First-principles data

We ran r2SCAN+rVV10 on NiZrSe$_{5}$ (P2$_{1}$/m) (remark: the magnetic order is undecided) and found that its highest magnetic moment on any atom is 0.27 Bohr magnetons, its saturation magnetisation μ_0M_s is 0.01 T, its absolute DOS spin polarization at E$_{F}$ is 52 % and its energy of the lowest non-ferromagnetic order relative to the ferromagnetic state is 0.0 meV per magnetic atom.

We ran r²SCAN on cubic hafnium oxide (Fm$\bar{3}$m) and found that its D$_{calc}$ is 10.80 g cm⁻³, its decomposition energy ΔE$_{d}$ (compound minus competing phases) is 81 meV per atom and its E$_{coh}$ is 7.74 eV per atom. In the lab, it shows a density of 10.43 g/cm³ (cubic). In the lab, HfO2 (monoclinic, P21/c) shows a cohesive energy of 7.6959 eV per atom (0 K).

We ran r2SCAN+rVV10 on the (12$\bar{3}$) face of HgZn$_{2}$In$_{4}$Se$_{9}$ (P1) and found that its surface energy γ is 0.56 J m-2.

When Cs$_{2}$Co$_{2}$O$_{5}$ (Cmcm) is calculated with r²SCAN, the G is 12 GPa and the elastic modulus is 29 GPa.

When tungsten dioxide (P4$_{2}$/mnm) is calculated with r2SCAN+U, the cell volume per atom is 11.7 Å³ per atom. Measurements on WO2 (P21/c) find a volume of 11.09 Å³/atom (diffraction).

When Ca$_{3}$AlAs$_{3}$ (Pnma) is calculated with r²SCAN, the D$_{calc}$ is 3.59 g cm⁻³, the decomposition energy ΔE$_{d}$ (compound minus competing phases) is -30 meV per atom and the E$_{coh}$ is 3.90 eV per atom.

When Nb$_{3}$CrFe$_{2}$C (Fd$\bar{3}$m) is calculated with r²SCAN, the highest magnetic moment on any atom is 2.56 Bohr magnetons, the saturation magnetisation μ_0M_s is 0.50 T, the absolute DOS spin polarization at E$_{F}$ is 59 % and the energy of the lowest non-ferromagnetic order relative to the ferromagnetic state is 50 meV per magnetic atom.

We ran r²SCAN on SrAgAuGe (Imm2) and found that its net magnetic moment μ is 0.00 μB per atom.

We ran r2SCAN+U on BaW$_{2}$O$_{6}$ (C2/m) (remark: the magnetic order is undecided) and found that its highest magnetic moment on any atom is 0.45 Bohr magnetons, its saturation magnetisation μ_0M_s is 0.17 T and its energy of the lowest non-ferromagnetic order relative to the ferromagnetic state is 0.0 meV per magnetic atom.

We ran r2SCAN+U on vanadium(III) oxyfluoride (Pnma) and found that its formation energy per atom is -2.81 eV per atom.

We ran r²SCAN on the (001) face of CsRb$_{2}$Na$_{2}$SiP$_{3}$ (Cmce) and found that its ionization potential is 1.48 eV.

We ran TASK on Ca$_{2}$SnS$_{4}$ (Cmmm) and found that its calculated smallest vertical gap minus fundamental gap at the TASK level is 0.02 eV.

When Ni$_{3}$NbO$_{6}$ (Pna2$_{1}$) is calculated with r2SCAN+U, the formation energy per atom is -1.77 eV per atom.

We ran r²SCAN on the (111) face of ScCuSn (F$\bar{4}$3m) and found that its surface energy γ is 1.57 J m-2.

When Sr$_{3}$Si$_{2}$O$_{7}$ (I4/mmm) is calculated with r²SCAN, the net magnetic moment μ is 0.00 μB per atom.

We ran derived from the RPA on formation and cohesion (on r2SCAN's orbitals) on SnS$_{6}$ (P$\bar{1}$) and found that its RPA formation energy per S atom is -0.23 eV.